DFT results

- GaSb [I-4m2], -2.25% uniaxial strain along [110]: PBEsol volume 22.6 Å³/atom
- In2Si2O7 [C2/m]: MACE-MPA-0 (machine-learned potential) volume 12.4 Å³/atom; vs experiment: volume = 11.89 Å³/atom (300 K, diffraction)
- hexagonal GaIn₂As₃ [P6₃mc], +1% equibiaxial strain in (0001): PET-MAD-S 1.6 (machine-learned potential) volume 27.0 Å³/atom
- rhombohedral InCuC₂O₆ [R3̄]: PBE volume 10.9 Å³/atom